Calculated properties

chalcopyrite ZnSnP2 (I-42d), +0.8% uniaxial strain along [001]
functional: LDA
mean atomic volume: 21.7 Å³ per atom

BeCdGeS2O2 (C2)
functional: HSE06
enthalpy of formation: -1.27 eV/atom

BaP3 (P21/c)
functional: PBEsol
mean atomic volume: 24.2 Å³ per atom

B3 aluminium antimonide, under biaxial strain of -0.75% in the (110) plane
functional: r2SCAN
mean atomic volume: 29.2 Å³ per atom
measured: unstrained AlSb (F-43m): volume 28.86 Å³/atom (diffraction)

orthorhombic MgCd2Se2Te (Imm2)
functional: r2SCAN
remark: without LO-TO splitting
highest Γ-point phonon frequency: 278 cm^-1

trigonal K2ThSb2 (P-3m1)
functional: r2SCAN
mean atomic volume: 38.0 Å³ per atom

In4P3As (P3m1)
functional: LDA
remark: doubtful: it includes the strain energy of another functional's geometry
enthalpy of formation: -0.19 eV/atom

rhombohedral HfS2 (hafnium(IV) sulfide) (R-3m), +0.5% [0001] uniaxial strain
functional: rev-vdW-DF2
mean atomic volume: 22.8 Å³ per atom

tetragonal MgTiCuPt (I-4m2), at the lattice parameters of MgTiIrPt
functional: PBEsol
electrical resistivity at 300 K: 37.1 μΩ cm

rhombohedral Ti3Bi2 (R-3m)
functional: PET-OMat-S (machine-learned potential)
mean atomic volume: 21.8 Å³ per atom

tetragonal In3AlP4 (I-42m), under biaxial strain of -0.8% in the (100) plane
functional: PBEsol
lowest q = 0 optical phonon frequency ν_opt (minus sign if imaginary): 70.93 cm^-1

cubic NbNi2Ga (Fm-3m), at the lattice parameters of VNi2Ga
functional: r2SCAN
net spin moment: 0.00 μB/atom